[DFT-HSE06] Tl2Ca2O5 (#36), temperature: 300: lattice thermal conductivity along the most conductive direction at 300 K from the Boltzmann transport equation with HSE06 = 3.96 W/m-K, average isotopically pure lattice thermal conductivity at 300 K (BTE, HSE06) = 2.74 W/m-K, relative contribution of four-phonon processes to the scattering of heat-carrying modes at 300 K, from the Boltzmann transport equation with HSE06 = 8.6 %, MFP below which phonons contribute 50% of κ_lat at 300 K (HSE06, BTE) = 13.2 nm, a-axis lattice thermal conductivity at 300 K (BTE, HSE06) = 3.96 W/m-K, κ_L along b at 300 K (BTE, HSE06) = 2.22 W/m-K
[DFT-HSE06] Be2BPN4 (#31), temperature: 300: lattice thermal conductivity along the most conductive direction at 300 K from the Boltzmann transport equation with HSE06 = 287.29 W/m-K, average isotopically pure lattice thermal conductivity at 300 K (BTE, HSE06) = 266.89 W/m-K, relative contribution of four-phonon processes to the scattering of heat-carrying modes at 300 K, from the Boltzmann transport equation with HSE06 = 1.3 %, MFP below which phonons contribute 50% of κ_lat at 300 K (HSE06, BTE) = 272.5 nm, a-axis lattice thermal conductivity at 300 K (BTE, HSE06) = 287.29 W/m-K, κ_L along b at 300 K (BTE, HSE06) = 201.27 W/m-K
[DFT-HSE06] Gd2SbO2 (#64), temperature: 300 (remark: without scattering by spins): lattice thermal conductivity along the most conductive direction at 300 K from the Boltzmann transport equation with HSE06 = 5.34 W/m-K, average isotopically pure lattice thermal conductivity at 300 K (BTE, HSE06) = 4.10 W/m-K, a-axis lattice thermal conductivity at 300 K (BTE, HSE06) = 2.02 W/m-K, κ_L along b at 300 K (BTE, HSE06) = 5.34 W/m-K, HSE06 κ_ph(300 K) along the crystallographic c axis from the Peierls–Boltzmann equation = 4.86 W/m-K
[DFT-HSE06] Mg8Ni3Mn2O13 (#1), temperature: 300 (remark: without scattering by spins): lattice thermal conductivity along the most conductive direction at 300 K from the Boltzmann transport equation with HSE06 = 13.40 W/m-K, average isotopically pure lattice thermal conductivity at 300 K (BTE, HSE06) = 12.43 W/m-K, a-axis lattice thermal conductivity at 300 K (BTE, HSE06) = 11.69 W/m-K, κ_L along b at 300 K (BTE, HSE06) = 13.31 W/m-K, HSE06 κ_ph(300 K) along the crystallographic c axis from the Peierls–Boltzmann equation = 11.95 W/m-K
[DFT-HSE06] ZnGa2SnP4 (#121), temperature: 300: lattice thermal conductivity along the most conductive direction at 300 K from the Boltzmann transport equation with HSE06 = 50.86 W/m-K, average isotopically pure lattice thermal conductivity at 300 K (BTE, HSE06) = 57.08 W/m-K, relative contribution of four-phonon processes to the scattering of heat-carrying modes at 300 K, from the Boltzmann transport equation with HSE06 = 12.6 %, MFP below which phonons contribute 50% of κ_lat at 300 K (HSE06, BTE) = 561.7 nm, a-axis lattice thermal conductivity at 300 K (BTE, HSE06) = 50.86 W/m-K, κ_L along b at 300 K (BTE, HSE06) = 50.86 W/m-K
[DFT-HSE06] Ni(NO3)2 (#205), temperature: 300 (remark: without scattering by spins): lattice thermal conductivity along the most conductive direction at 300 K from the Boltzmann transport equation with HSE06 = 1.98 W/m-K, average isotopically pure lattice thermal conductivity at 300 K (BTE, HSE06) = 1.98 W/m-K, a-axis lattice thermal conductivity at 300 K (BTE, HSE06) = 1.98 W/m-K, κ_L along b at 300 K (BTE, HSE06) = 1.98 W/m-K, HSE06 κ_ph(300 K) along the crystallographic c axis from the Peierls–Boltzmann equation = 1.98 W/m-K
[DFT-HSE06] LiAlS2 (I-42d), temperature: 300: lattice thermal conductivity along the most conductive direction at 300 K from the Boltzmann transport equation with HSE06 = 25.24 W/m-K, average isotopically pure lattice thermal conductivity at 300 K (BTE, HSE06) = 21.02 W/m-K, relative contribution of four-phonon processes to the scattering of heat-carrying modes at 300 K, from the Boltzmann transport equation with HSE06 = 11.7 %, MFP below which phonons contribute 50% of κ_lat at 300 K (HSE06, BTE) = 126.2 nm, a-axis lattice thermal conductivity at 300 K (BTE, HSE06) = 18.43 W/m-K, κ_L along b at 300 K (BTE, HSE06) = 18.43 W/m-K
[DFT-HSE06] CuSiO3 (#62), temperature: 300 (remark: without scattering by spins): lattice thermal conductivity along the most conductive direction at 300 K from the Boltzmann transport equation with HSE06 = 20.69 W/m-K, average isotopically pure lattice thermal conductivity at 300 K (BTE, HSE06) = 13.78 W/m-K, a-axis lattice thermal conductivity at 300 K (BTE, HSE06) = 20.69 W/m-K, κ_L along b at 300 K (BTE, HSE06) = 10.12 W/m-K, HSE06 κ_ph(300 K) along the crystallographic c axis from the Peierls–Boltzmann equation = 9.79 W/m-K
[DFT-HSE06] LiAg3Si2O6 (#29), temperature: 300: lattice thermal conductivity along the most conductive direction at 300 K from the Boltzmann transport equation with HSE06 = 1.43 W/m-K, average isotopically pure lattice thermal conductivity at 300 K (BTE, HSE06) = 1.13 W/m-K, relative contribution of four-phonon processes to the scattering of heat-carrying modes at 300 K, from the Boltzmann transport equation with HSE06 = 15.6 %, MFP below which phonons contribute 50% of κ_lat at 300 K (HSE06, BTE) = 2.2 nm, a-axis lattice thermal conductivity at 300 K (BTE, HSE06) = 1.01 W/m-K, κ_L along b at 300 K (BTE, HSE06) = 1.43 W/m-K
[DFT-HSE06] K2Ba4Sn7Sb2O24 (P-1), temperature: 300: lattice thermal conductivity along the most conductive direction at 300 K from the Boltzmann transport equation with HSE06 = 5.10 W/m-K, average isotopically pure lattice thermal conductivity at 300 K (BTE, HSE06) = 3.31 W/m-K, relative contribution of four-phonon processes to the scattering of heat-carrying modes at 300 K, from the Boltzmann transport equation with HSE06 = 6.4 %, MFP below which phonons contribute 50% of κ_lat at 300 K (HSE06, BTE) = 33.1 nm, a-axis lattice thermal conductivity at 300 K (BTE, HSE06) = 1.60 W/m-K, κ_L along b at 300 K (BTE, HSE06) = 3.25 W/m-K
[DFT-HSE06] CaMgSn3O8 (#186), temperature: 300: lattice thermal conductivity along the most conductive direction at 300 K from the Boltzmann transport equation with HSE06 = 12.38 W/m-K, average isotopically pure lattice thermal conductivity at 300 K (BTE, HSE06) = 10.55 W/m-K, relative contribution of four-phonon processes to the scattering of heat-carrying modes at 300 K, from the Boltzmann transport equation with HSE06 = 3.1 %, MFP below which phonons contribute 50% of κ_lat at 300 K (HSE06, BTE) = 92.6 nm, a-axis lattice thermal conductivity at 300 K (BTE, HSE06) = 12.38 W/m-K, κ_L along b at 300 K (BTE, HSE06) = 12.38 W/m-K
[DFT-HSE06] 2H-LiNbSe2, temperature: 300: lattice thermal conductivity along the most conductive direction at 300 K from the Boltzmann transport equation with HSE06 = 12.71 W/m-K, average isotopically pure lattice thermal conductivity at 300 K (BTE, HSE06) = 9.84 W/m-K, relative contribution of four-phonon processes to the scattering of heat-carrying modes at 300 K, from the Boltzmann transport equation with HSE06 = 7.9 %, MFP below which phonons contribute 50% of κ_lat at 300 K (HSE06, BTE) = 27.4 nm, a-axis lattice thermal conductivity at 300 K (BTE, HSE06) = 12.71 W/m-K, κ_L along b at 300 K (BTE, HSE06) = 12.71 W/m-K
[DFT-HSE06] CuAlSi2As4 (#121), temperature: 300: lattice thermal conductivity along the most conductive direction at 300 K from the Boltzmann transport equation with HSE06 = 30.98 W/m-K, average isotopically pure lattice thermal conductivity at 300 K (BTE, HSE06) = 29.28 W/m-K, relative contribution of four-phonon processes to the scattering of heat-carrying modes at 300 K, from the Boltzmann transport equation with HSE06 = 13.0 %, MFP below which phonons contribute 50% of κ_lat at 300 K (HSE06, BTE) = 293.1 nm, a-axis lattice thermal conductivity at 300 K (BTE, HSE06) = 30.98 W/m-K, κ_L along b at 300 K (BTE, HSE06) = 30.98 W/m-K
[DFT-HSE06] TaSbO5 (#2), temperature: 300: lattice thermal conductivity along the most conductive direction at 300 K from the Boltzmann transport equation with HSE06 = 19.99 W/m-K, average isotopically pure lattice thermal conductivity at 300 K (BTE, HSE06) = 16.27 W/m-K, relative contribution of four-phonon processes to the scattering of heat-carrying modes at 300 K, from the Boltzmann transport equation with HSE06 = 3.0 %, MFP below which phonons contribute 50% of κ_lat at 300 K (HSE06, BTE) = 89.2 nm, a-axis lattice thermal conductivity at 300 K (BTE, HSE06) = 14.06 W/m-K, κ_L along b at 300 K (BTE, HSE06) = 14.08 W/m-K
[DFT-HSE06] HoOCl (P4/nmm), temperature: 300: lattice thermal conductivity along the most conductive direction at 300 K from the Boltzmann transport equation with HSE06 = 5.02 W/m-K, average isotopically pure lattice thermal conductivity at 300 K (BTE, HSE06) = 3.70 W/m-K, relative contribution of four-phonon processes to the scattering of heat-carrying modes at 300 K, from the Boltzmann transport equation with HSE06 = 12.1 %, MFP below which phonons contribute 50% of κ_lat at 300 K (HSE06, BTE) = 4.9 nm, a-axis lattice thermal conductivity at 300 K (BTE, HSE06) = 5.02 W/m-K, κ_L along b at 300 K (BTE, HSE06) = 5.02 W/m-K
[DFT-HSE06] Pt2GeP2S (#4), temperature: 300: lattice thermal conductivity along the most conductive direction at 300 K from the Boltzmann transport equation with HSE06 = 46.44 W/m-K, average isotopically pure lattice thermal conductivity at 300 K (BTE, HSE06) = 47.30 W/m-K, relative contribution of four-phonon processes to the scattering of heat-carrying modes at 300 K, from the Boltzmann transport equation with HSE06 = 2.7 %, MFP below which phonons contribute 50% of κ_lat at 300 K (HSE06, BTE) = 265.1 nm, a-axis lattice thermal conductivity at 300 K (BTE, HSE06) = 44.64 W/m-K, κ_L along b at 300 K (BTE, HSE06) = 46.44 W/m-K
[DFT-HSE06] TiV2O7 (#14), temperature: 300: lattice thermal conductivity along the most conductive direction at 300 K from the Boltzmann transport equation with HSE06 = 2.49 W/m-K, average isotopically pure lattice thermal conductivity at 300 K (BTE, HSE06) = 1.86 W/m-K, relative contribution of four-phonon processes to the scattering of heat-carrying modes at 300 K, from the Boltzmann transport equation with HSE06 = 25.8 %, MFP below which phonons contribute 50% of κ_lat at 300 K (HSE06, BTE) = 7.1 nm, a-axis lattice thermal conductivity at 300 K (BTE, HSE06) = 1.82 W/m-K, κ_L along b at 300 K (BTE, HSE06) = 1.66 W/m-K
[DFT-HSE06] AlTi2AsO8 (#122), temperature: 300: lattice thermal conductivity along the most conductive direction at 300 K from the Boltzmann transport equation with HSE06 = 19.20 W/m-K, average isotopically pure lattice thermal conductivity at 300 K (BTE, HSE06) = 18.58 W/m-K, relative contribution of four-phonon processes to the scattering of heat-carrying modes at 300 K, from the Boltzmann transport equation with HSE06 = 3.8 %, MFP below which phonons contribute 50% of κ_lat at 300 K (HSE06, BTE) = 87.3 nm, a-axis lattice thermal conductivity at 300 K (BTE, HSE06) = 19.20 W/m-K, κ_L along b at 300 K (BTE, HSE06) = 19.20 W/m-K
[DFT-HSE06] Ni11Ge2O16 (#2), temperature: 300 (remark: without scattering by spins, k-mesh untested): lattice thermal conductivity along the most conductive direction at 300 K from the Boltzmann transport equation with HSE06 = 15.49 W/m-K, average isotopically pure lattice thermal conductivity at 300 K (BTE, HSE06) = 14.32 W/m-K, a-axis lattice thermal conductivity at 300 K (BTE, HSE06) = 14.53 W/m-K, κ_L along b at 300 K (BTE, HSE06) = 14.05 W/m-K, HSE06 κ_ph(300 K) along the crystallographic c axis from the Peierls–Boltzmann equation = 14.47 W/m-K
[DFT-HSE06] Mg2SeS (#115), temperature: 300: lattice thermal conductivity along the most conductive direction at 300 K from the Boltzmann transport equation with HSE06 = 21.17 W/m-K, average isotopically pure lattice thermal conductivity at 300 K (BTE, HSE06) = 20.94 W/m-K, relative contribution of four-phonon processes to the scattering of heat-carrying modes at 300 K, from the Boltzmann transport equation with HSE06 = 10.5 %, MFP below which phonons contribute 50% of κ_lat at 300 K (HSE06, BTE) = 98.1 nm, a-axis lattice thermal conductivity at 300 K (BTE, HSE06) = 21.17 W/m-K, κ_L along b at 300 K (BTE, HSE06) = 21.17 W/m-K
[DFT-HSE06] ZnGa2SnN4 (#111), temperature: 300, grain: 20: lattice thermal conductivity along the most conductive direction at 300 K from the Boltzmann transport equation with HSE06 = 77.71 W/m-K, average isotopically pure lattice thermal conductivity at 300 K (BTE, HSE06) = 91.66 W/m-K, relative contribution of four-phonon processes to the scattering of heat-carrying modes at 300 K, from the Boltzmann transport equation with HSE06 = 3.8 %, MFP below which phonons contribute 50% of κ_lat at 300 K (HSE06, BTE) = 244.4 nm, a-axis lattice thermal conductivity at 300 K (BTE, HSE06) = 77.71 W/m-K, κ_L along b at 300 K (BTE, HSE06) = 77.71 W/m-K
[DFT-HSE06] AlV3O6F2 (#51), temperature: 300 (remark: without scattering by spins): lattice thermal conductivity along the most conductive direction at 300 K from the Boltzmann transport equation with HSE06 = 33.36 W/m-K, average isotopically pure lattice thermal conductivity at 300 K (BTE, HSE06) = 19.25 W/m-K, a-axis lattice thermal conductivity at 300 K (BTE, HSE06) = 19.94 W/m-K, κ_L along b at 300 K (BTE, HSE06) = 33.36 W/m-K, HSE06 κ_ph(300 K) along the crystallographic c axis from the Peierls–Boltzmann equation = 4.32 W/m-K
[DFT-HSE06] TaBO4 (#141), temperature: 300: lattice thermal conductivity along the most conductive direction at 300 K from the Boltzmann transport equation with HSE06 = 55.82 W/m-K, average isotopically pure lattice thermal conductivity at 300 K (BTE, HSE06) = 48.64 W/m-K, relative contribution of four-phonon processes to the scattering of heat-carrying modes at 300 K, from the Boltzmann transport equation with HSE06 = 2.4 %, MFP below which phonons contribute 50% of κ_lat at 300 K (HSE06, BTE) = 200.0 nm, a-axis lattice thermal conductivity at 300 K (BTE, HSE06) = 44.79 W/m-K, κ_L along b at 300 K (BTE, HSE06) = 44.79 W/m-K
[DFT-HSE06] ScSbO4 (#65), temperature: 300: lattice thermal conductivity along the most conductive direction at 300 K from the Boltzmann transport equation with HSE06 = 52.86 W/m-K, average isotopically pure lattice thermal conductivity at 300 K (BTE, HSE06) = 34.42 W/m-K, relative contribution of four-phonon processes to the scattering of heat-carrying modes at 300 K, from the Boltzmann transport equation with HSE06 = 3.0 %, MFP below which phonons contribute 50% of κ_lat at 300 K (HSE06, BTE) = 62.1 nm, a-axis lattice thermal conductivity at 300 K (BTE, HSE06) = 30.90 W/m-K, κ_L along b at 300 K (BTE, HSE06) = 18.91 W/m-K
[DFT-HSE06] α-PbO2-type GeO2 (#60): lattice thermal conductivity along the most conductive direction at 300 K from the Boltzmann transport equation with HSE06 = 30.64 W/m-K, HSE06 gain in phonon thermal conductivity at 300 K on removing isotope scattering = 3.8 %
[DFT-HSE06] InGa3N4 (#121), temperature: 300: lattice thermal conductivity along the most conductive direction at 300 K from the Boltzmann transport equation with HSE06 = 88.42 W/m-K, average isotopically pure lattice thermal conductivity at 300 K (BTE, HSE06) = 98.28 W/m-K, relative contribution of four-phonon processes to the scattering of heat-carrying modes at 300 K, from the Boltzmann transport equation with HSE06 = 4.0 %, MFP below which phonons contribute 50% of κ_lat at 300 K (HSE06, BTE) = 260.2 nm, a-axis lattice thermal conductivity at 300 K (BTE, HSE06) = 88.42 W/m-K, κ_L along b at 300 K (BTE, HSE06) = 88.42 W/m-K; vs experimental value: In0.25Ga0.75N (alloy, P63mc): thermal conductivity = 2.8 W/(m K) (film, 608 nm, 295 K, time-domain thermoreflectance)
[DFT-HSE06] B2O3 (#41), temperature: 300: lattice thermal conductivity along the most conductive direction at 300 K from the Boltzmann transport equation with HSE06 = 72.77 W/m-K, average isotopically pure lattice thermal conductivity at 300 K (BTE, HSE06) = 70.81 W/m-K, relative contribution of four-phonon processes to the scattering of heat-carrying modes at 300 K, from the Boltzmann transport equation with HSE06 = 8.9 %, MFP below which phonons contribute 50% of κ_lat at 300 K (HSE06, BTE) = 192.5 nm, a-axis lattice thermal conductivity at 300 K (BTE, HSE06) = 63.94 W/m-K, κ_L along b at 300 K (BTE, HSE06) = 72.27 W/m-K; vs experimental value: B2O3 (amorphous): thermal conductivity = 0.58 W/(m K) (300 K)
[DFT-HSE06] PtS (P42/mmc), temperature: 300: lattice thermal conductivity along the most conductive direction at 300 K from the Boltzmann transport equation with HSE06 = 97.29 W/m-K, average isotopically pure lattice thermal conductivity at 300 K (BTE, HSE06) = 100.90 W/m-K, relative contribution of four-phonon processes to the scattering of heat-carrying modes at 300 K, from the Boltzmann transport equation with HSE06 = 8.6 %, MFP below which phonons contribute 50% of κ_lat at 300 K (HSE06, BTE) = 228.6 nm, a-axis lattice thermal conductivity at 300 K (BTE, HSE06) = 97.29 W/m-K, κ_L along b at 300 K (BTE, HSE06) = 97.29 W/m-K
[DFT-HSE06] HoNbO3 (Ima2), temperature: 300: lattice thermal conductivity along the most conductive direction at 300 K from the Boltzmann transport equation with HSE06 = 32.88 W/m-K, average isotopically pure lattice thermal conductivity at 300 K (BTE, HSE06) = 22.86 W/m-K, relative contribution of four-phonon processes to the scattering of heat-carrying modes at 300 K, from the Boltzmann transport equation with HSE06 = 4.5 %, MFP below which phonons contribute 50% of κ_lat at 300 K (HSE06, BTE) = 39.7 nm, a-axis lattice thermal conductivity at 300 K (BTE, HSE06) = 32.88 W/m-K, κ_L along b at 300 K (BTE, HSE06) = 7.18 W/m-K
[DFT-HSE06] KAlO2 (#33), temperature: 300: lattice thermal conductivity along the most conductive direction at 300 K from the Boltzmann transport equation with HSE06 = 2.71 W/m-K, average isotopically pure lattice thermal conductivity at 300 K (BTE, HSE06) = 2.56 W/m-K, relative contribution of four-phonon processes to the scattering of heat-carrying modes at 300 K, from the Boltzmann transport equation with HSE06 = 19.0 %, MFP below which phonons contribute 50% of κ_lat at 300 K (HSE06, BTE) = 2.2 nm, a-axis lattice thermal conductivity at 300 K (BTE, HSE06) = 2.34 W/m-K, κ_L along b at 300 K (BTE, HSE06) = 2.71 W/m-K
[DFT-HSE06] Ti2O3 (#71), temperature: 300 (remark: without scattering by spins): lattice thermal conductivity along the most conductive direction at 300 K from the Boltzmann transport equation with HSE06 = 26.68 W/m-K, average isotopically pure lattice thermal conductivity at 300 K (BTE, HSE06) = 21.79 W/m-K, a-axis lattice thermal conductivity at 300 K (BTE, HSE06) = 22.73 W/m-K, κ_L along b at 300 K (BTE, HSE06) = 15.29 W/m-K, HSE06 κ_ph(300 K) along the crystallographic c axis from the Peierls–Boltzmann equation = 26.68 W/m-K; vs experimental value: Ti2O3 (corundum type, R-3c): thermal conductivity = 4.4 W/(m K) (298 K, lattice part)
[DFT-HSE06] WMoN4 (#187), temperature: 300, grain: 20: lattice thermal conductivity along the most conductive direction at 300 K from the Boltzmann transport equation with HSE06 = 168.57 W/m-K, average isotopically pure lattice thermal conductivity at 300 K (BTE, HSE06) = 198.11 W/m-K, relative contribution of four-phonon processes to the scattering of heat-carrying modes at 300 K, from the Boltzmann transport equation with HSE06 = 0.8 %, MFP below which phonons contribute 50% of κ_lat at 300 K (HSE06, BTE) = 230.9 nm, a-axis lattice thermal conductivity at 300 K (BTE, HSE06) = 168.57 W/m-K, κ_L along b at 300 K (BTE, HSE06) = 168.57 W/m-K